Relaxed structures from a DFT study of Co on Al's site in Al2O3 (R-3c)

They can include metastable forms and reference structures, such as a clean host or a free molecule. Learned potentials proposed many of the starting structures, and made any amorphous part.

A periodic cell (Al31CoO48, charge +1, net moment 5 μB), relaxed in DD-RSH-CAM:
80
Lattice="-4.7595 -8.2436 0 -9.5189 0 0 -4.7595 -2.7479 -8.6638" pbc="T T T"
Al -14.271 -8.243 -8.426
Al -9.53 -8.217 -8.448
Al -11.859 -4.119 -8.449
Al -7.146 -4.15 -8.448
O -13.34 -9.62 -7.585
O -8.598 -9.604 -7.573
O -15.929 -8.359 -7.586
O -11.166 -8.365 -7.583
O -8.787 -6.755 -7.589
O -13.545 -6.747 -7.586
O -10.966 -5.493 -7.589
O -6.198 -5.493 -7.583
O -13.526 -4.231 -7.572
O -8.782 -4.236 -7.589
O -11.171 -2.625 -7.583
O -6.41 -2.647 -7.573
Co -4.752 -2.748 -6.757
Al -11.884 -6.865 -6.743
Al -7.14 -6.865 -6.743
Al -9.512 -2.756 -6.743
Al -16.614 -9.596 -6.254
Al -11.928 -9.595 -6.254
Al -14.272 -5.539 -6.254
Al -9.512 -5.495 -6.262
O -14.988 -9.732 -5.417
O -10.262 -9.736 -5.405
O -12.627 -8.121 -5.417
O -7.861 -8.133 -5.423
O -15.201 -6.88 -5.417
O -10.437 -6.871 -5.423
O -12.621 -5.609 -5.423
O -7.858 -5.61 -5.423
O -10.241 -4.007 -5.423
O -5.466 -4.025 -5.406
O -12.81 -2.726 -5.406
O -8.055 -2.747 -5.424
Al -14.272 -8.243 -4.566
Al -9.502 -8.223 -4.567
Al -11.879 -4.14 -4.567
Al -7.155 -4.123 -4.567
Al -11.893 -6.874 -4.095
Al -7.127 -6.868 -4.095
Al -9.516 -2.744 -4.095
Al -4.753 -2.747 -4.047
O -10.964 -8.246 -3.258
O -6.206 -8.244 -3.251
O -13.544 -6.982 -3.251
O -8.78 -6.983 -3.256
O -11.167 -5.382 -3.256
O -6.404 -5.376 -3.258
O -8.588 -4.118 -3.256
O -3.827 -4.122 -3.25
O -11.168 -2.861 -3.258
O -8.785 -1.257 -3.251
O -4.024 -1.257 -3.25
O -6.406 -2.861 -3.25
Al -9.512 -5.496 -2.419
Al -4.755 -5.5 -2.416
Al -7.135 -1.37 -2.416
Al -2.367 -1.373 -2.416
Al -14.272 -8.243 -1.932
Al -9.507 -8.245 -1.929
Al -11.897 -4.125 -1.929
Al -7.133 -4.115 -1.929
O -12.62 -8.355 -1.078
O -7.853 -8.358 -1.081
O -10.23 -6.758 -1.09
O -5.483 -6.759 -1.079
O -12.819 -5.501 -1.081
O -8.061 -5.486 -1.09
O -10.245 -4.245 -1.09
O -5.481 -4.235 -1.089
O -7.864 -2.63 -1.081
O -3.102 -2.637 -1.089
O -10.433 -1.374 -1.078
O -5.675 -1.373 -1.089
Al -11.869 -6.869 -0.269
Al -7.145 -6.85 -0.269
Al -9.523 -2.769 -0.269
Al -4.753 -2.748 -0.245

A periodic cell (Al31CoO48), relaxed in DD-RSH-CAM:
80
Lattice="-4.7595 -8.2436 0 -9.5189 0 0 -4.7595 -2.7479 -8.6638" pbc="T T T"
Al -9.518 -8.25 -8.421
Al -14.277 -8.244 -8.43
Al -11.902 -4.119 -8.421
Al -7.131 -4.119 -8.421
O -13.356 -9.618 -7.586
O -8.585 -9.606 -7.578
O -15.926 -8.353 -7.586
O -11.169 -8.356 -7.583
O -13.546 -6.76 -7.586
O -8.788 -6.755 -7.583
O -10.972 -5.497 -7.584
O -6.213 -5.497 -7.584
O -13.542 -4.248 -7.577
O -8.789 -4.236 -7.583
O -11.168 -2.634 -7.583
O -6.422 -2.634 -7.578
Al -11.895 -6.872 -6.74
Al -7.135 -6.869 -6.74
Al -9.518 -2.749 -6.74
Co -4.756 -2.749 -6.65
Al -16.664 -9.617 -6.275
Al -11.895 -9.627 -6.276
Al -14.271 -5.492 -6.276
Al -9.517 -5.497 -6.264
O -15.008 -9.734 -5.421
O -10.245 -9.736 -5.413
O -12.623 -8.137 -5.421
O -7.862 -8.132 -5.416
O -15.197 -6.868 -5.42
O -10.438 -6.874 -5.416
O -12.625 -5.615 -5.416
O -7.864 -5.609 -5.417
O -10.247 -4.013 -5.417
O -5.482 -4.009 -5.414
O -12.823 -2.749 -5.412
O -8.064 -2.748 -5.416
Al -14.276 -8.246 -4.576
Al -9.506 -8.236 -4.569
Al -11.893 -4.138 -4.569
Al -7.15 -4.12 -4.57
Al -11.897 -6.876 -4.098
Al -7.132 -6.868 -4.097
Al -9.521 -2.745 -4.097
Al -4.757 -2.748 -4.072
O -10.97 -8.248 -3.256
O -6.212 -8.243 -3.252
O -13.547 -6.984 -3.251
O -8.786 -6.981 -3.252
O -11.168 -5.385 -3.252
O -6.406 -5.378 -3.256
O -8.594 -4.121 -3.253
O -11.173 -2.861 -3.255
O -8.79 -1.261 -3.252
O -3.833 -4.124 -3.249
O -6.41 -2.862 -3.247
O -4.027 -1.26 -3.248
Al -9.516 -5.496 -2.407
Al -4.755 -5.5 -2.404
Al -7.139 -1.375 -2.404
Al -2.375 -1.373 -2.403
Al -14.277 -8.245 -1.927
Al -9.518 -8.246 -1.926
Al -11.898 -4.123 -1.926
Al -7.137 -4.123 -1.925
O -12.624 -8.361 -1.088
O -7.866 -8.359 -1.086
O -10.247 -6.76 -1.088
O -5.485 -6.758 -1.088
O -12.819 -5.498 -1.084
O -8.059 -5.5 -1.086
O -10.244 -4.236 -1.087
O -5.485 -4.239 -1.085
O -7.866 -2.637 -1.086
O -3.106 -2.637 -1.085
O -10.441 -1.376 -1.087
O -5.682 -1.376 -1.084
Al -11.899 -6.875 -0.242
Al -7.132 -6.874 -0.242
Al -4.757 -2.751 -0.24
Al -9.517 -2.746 -0.242

A periodic cell (Al31CoO48, net moment 4 μB), relaxed in DD-RSH-CAM with forces of up to 0.28 eV/Å left:
80
Lattice="-4.7595 -8.2436 0 -9.5189 0 0 -4.7595 -2.7479 -8.6638" pbc="T T T"
Al -14.275 -8.242 -8.419
Al -9.517 -8.233 -8.435
Al -11.88 -4.127 -8.437
Al -7.151 -4.129 -8.43
O -13.366 -9.612 -7.579
O -8.554 -9.567 -7.603
O -11.164 -8.361 -7.579
O -15.915 -8.348 -7.579
O -13.548 -6.76 -7.579
O -8.788 -6.751 -7.585
O -10.971 -5.501 -7.585
O -6.209 -5.491 -7.577
O -13.526 -4.274 -7.601
O -8.797 -4.237 -7.584
O -11.173 -2.635 -7.58
O -6.48 -2.629 -7.605
Co -4.748 -2.755 -6.754
Al -11.894 -6.875 -6.74
Al -7.137 -6.868 -6.74
Al -9.521 -2.75 -6.739
Al -16.643 -9.608 -6.257
Al -11.912 -9.616 -6.264
Al -14.277 -5.51 -6.252
Al -9.517 -5.497 -6.26
O -14.997 -9.733 -5.413
O -10.262 -9.731 -5.401
O -12.627 -8.13 -5.415
O -7.866 -8.13 -5.416
O -15.204 -6.877 -5.414
O -10.442 -6.872 -5.418
O -12.622 -5.612 -5.416
O -7.866 -5.614 -5.416
O -10.244 -4.012 -5.417
O -5.492 -4.043 -5.382
O -12.788 -2.731 -5.381
O -8.064 -2.75 -5.415
Al -14.276 -8.245 -4.572
Al -9.517 -8.24 -4.57
Al -11.889 -4.123 -4.568
Al -7.145 -4.129 -4.567
Al -11.896 -6.871 -4.094
Al -7.137 -6.872 -4.092
Al -4.754 -2.757 -4.079
Al -9.516 -2.749 -4.093
O -6.212 -8.247 -3.251
O -13.548 -6.983 -3.252
O -8.792 -6.985 -3.255
O -11.167 -5.38 -3.255
O -8.591 -4.125 -3.252
O -8.788 -1.259 -3.251
O -10.974 -8.245 -3.247
O -6.413 -5.388 -3.241
O -3.827 -4.123 -3.243
O -11.16 -2.861 -3.239
O -6.408 -2.866 -3.246
O -4.036 -1.26 -3.249
Al -9.517 -5.498 -2.41
Al -4.754 -5.498 -2.407
Al -7.139 -1.379 -2.409
Al -2.38 -1.373 -2.407
Al -14.275 -8.244 -1.931
Al -9.52 -8.246 -1.929
Al -11.894 -4.119 -1.927
Al -7.134 -4.126 -1.927
O -12.625 -8.361 -1.082
O -7.873 -8.359 -1.095
O -10.245 -6.756 -1.085
O -5.481 -6.762 -1.081
O -12.815 -5.49 -1.094
O -8.064 -5.497 -1.083
O -10.241 -4.24 -1.083
O -5.482 -4.237 -1.083
O -7.864 -2.642 -1.091
O -3.107 -2.636 -1.082
O -10.441 -1.368 -1.08
O -5.682 -1.377 -1.085
Al -11.893 -6.863 -0.246
Al -7.143 -6.873 -0.246
Al -9.516 -2.752 -0.249
Al -4.757 -2.749 -0.24
